Simulation summary

compound & space group & system & method & remark & result & lab value \\
\hline
wurtzite ZnSe & P63mc & - & DFT-LDA & - & G_Hill 30.61 GPa; VRH-averaged elastic modulus E 80.31 GPa; C11 114.6 GPa; C12 54.52 GPa; C13 41.74 GPa & ZnSe (F-43m): shear modulus 29.1 GPa, Young's modulus 70.3 GPa (polycrystal, CVD material) \\
CuAu-ordered GaP0.5As0.5 & - & - & HSE06@PBE & - & theoretical Eg 1.85 eV & GaP0.5As0.5 (alloy, F-43m): band gap 2.0 eV (300 K) \\
copper(I) bromide & - & atomically thin sheet & GGA-PBE & - & E_vac − E_VBM 5.27 eV & - \\
Sn2InAu2Sb & P-4m2, tetragonal & - & GGA-PBE & - & E_form -0.11 eV per atom & - \\
ZnHgCdS3 & P3m1, trigonal & -3.6% biaxial strain in the (0001) plane & WC & - & theoretical Eg 0.31 eV & - \\
BAlN2 & P-4m2, tetragonal & -1% biaxial strain in the (001) plane & GW (G₀W₀@PBEsol) & - & theoretical lowest direct band-gap energy E_dir 4.604 eV & - \\
Al2SeS & - & sheet & HSE & - & theoretical lowest direct band-gap energy E_dir 3.513 eV & - \\
yttrium metaborate & Ibam, orthorhombic & -2.4% biaxial strain in the (100) plane & r²SCAN & - & lattice constant a 6.165 Å; cell parameter along the b axis 8.127 Å; unit-cell parameter c 7.573 Å; mass density 3.804 g cm⁻³; average nearest-neighbor distance ⟨dNN⟩ 1.456 Å; minimum distance from B to its nearest neighbors 1.326 Å & - \\
ordered Ta0.5Nb0.5N & Imm2, orthorhombic & - & SevenNet-0+D3(BJ) (machine-learned potential) & - & E_form -1.11 eV per atom & - \\
Pt2EuEr2 & P4/mbm, tetragonal & - & PBE+U & - & E_form -0.95 eV per atom & - \\
2H-SnS2 & P-3m1 & -2.4% biaxial strain in the (0001) plane, other dimensions held & PBE+D3(BJ) & without LO-TO splitting & highest Γ-point phonon frequency 352 cm^-1 & unstrained SnS2 (P-3m1): highest zone-centre phonon 339 cm⁻¹ (single crystal, room-temperature far-infrared reflectivity) \\
CuCaP & P6_3/mmc, hexagonal & -0.75% biaxial strain in the (0001) plane & r²SCAN & - & E_strain 1.574 meV atom⁻¹; mean in-plane stress σ∥ (positive = tensile) -1.628 GPa & - \\
LaNaSi4 & Pmmm, orthorhombic & - & GGA-PBEsol & - & N(E) within ~0.2 eV of EF 0.526 states/eV per atom & - \\
TiO2 & P3121 & - & GW (G₀W₀@PBE) & - & theoretical lowest direct band-gap energy E_dir 5.727 eV & TiO2 (anatase, I41/amd): smallest direct gap 3.5 eV \\
Ta3MnLi2O8 & R3m, rhombohedral & - & rSCAN & - & net magnetization 0.31 μB/atom & - \\
InGaO3 & P6_3/mmc, hexagonal & - & GW (G₀W₀@PBE) & - & theoretical Eg 2.52 eV & InGaO3 (β-Ga2O3 type, C2/m): band gap 3.3 eV (approximate) \\
K2Sr8Si3S5 & Fmm2 & at 0.5 GPa & GGA-PBE & - & cell volume per atom 30.0 Å3/atom & - \\
GaEuO3 & C2/m, monoclinic & -0.8% uniaxial strain along [100] & PET-OMat-S (machine-learned potential) & - & cell volume per atom 14.3 Å3/atom & - \\
Ti2Co3Al3 & P-4m2 & +1.5% biaxial strain in the (001) plane & PET-OMat-S (machine-learned potential) & - & E_strain 3.175 meV atom⁻¹; mean in-plane stress σ∥ (positive = tensile) 2.450 GPa & - \\
Zn5Cd2STe6 & R3m, rhombohedral & - & GGA-PBE & - & cell volume per atom 30.0 Å3/atom & - \\
HfSiC2 & P63mc & +1.6% biaxial strain in the (0001) plane, other dimensions held & optB88-vdW & - & harmonic mean of the directional hole effective masses 0.531 m_0 & - \\
potassium fluoride & Fm-3m, cubic & +1.5% uniaxial strain along [111], other dimensions held & PBE+D3(BJ) & - & E_strain 0.667 meV atom⁻¹; stress along the uniaxial loading direction (positive for tension) 0.743 GPa & - \\
MnCdSSe & Cm, monoclinic & -0.5% biaxial strain in the (001) plane & GGA-PBEsol & - & lattice constant a 15.05 Å; cell parameter along the b axis 4.102 Å; unit-cell parameter c 7.161 Å; mass density 4.729 g cm⁻³; average nearest-neighbor distance ⟨dNN⟩ 2.457 Å; minimum distance from S to its nearest neighbors 2.373 Å & - \\
tetragonal FeTe & P4/nmm & - & rev-vdW-DF2 & - & mass density 7.200 g cm⁻³; average nearest-neighbor distance ⟨dNN⟩ 2.566 Å; lattice constant a 3.616 Å; unit-cell parameter c 6.472 Å; minimum distance from Fe to any other atom 2.557 Å & density 6.8 g/cm³ (tetragonal, 298 K), a = 3.827, c = 6.293 Å (295 K, powder X-ray diffraction) \\
Al8MoTi3 & Amm2, orthorhombic & - & GGA-PBEsol & - & N(E) within ~0.4 eV of EF 0.561 states/eV per atom & - \\
Al2NiCo & P4/mmm, tetragonal & at 4 GPa & r²SCAN & - & theoretical Eg 0.00 eV & - \\
4H-germanium & - & -2.4% biaxial strain in the (0001) plane & GFN1-xTB (tight binding) & - & E_strain 13.09 meV atom⁻¹; mean in-plane stress σ∥ (positive = tensile) -3.680 GPa & - \\
ordered AlAs0.875Sb0.125 & Pm, monoclinic & +2% biaxial strain in the (001) plane, other dimensions held & GGA-PBEsol & - & average nearest-neighbor distance ⟨dNN⟩ 2.500 Å; minimum distance from Sb to its nearest neighbors 2.625 Å; longest Sb–neighbour distance in the first coordination sphere 2.668 Å & - \\
atokite (SnPd3) & - & - & HSE03 & - & theoretical Eg 0.00 eV & - \\
ordered Hf0.5Zr0.5Cl4 & P2, monoclinic & at 4 GPa & PBE+D3(BJ) & - & theoretical Eg 3.17 eV & - \\
NiRuSi2 & P2_1, monoclinic & -1% uniaxial strain along [001] & GGA-PBEsol & - & longest Ru–neighbour distance in the first coordination sphere 2.903 Å; average strain perpendicular to the loading direction 0.323 % & - \\
MoW2O9 & Cmmm, orthorhombic & +2% biaxial strain in the (010) plane & HSE06@PBE & - & theoretical Eg 1.79 eV & - \\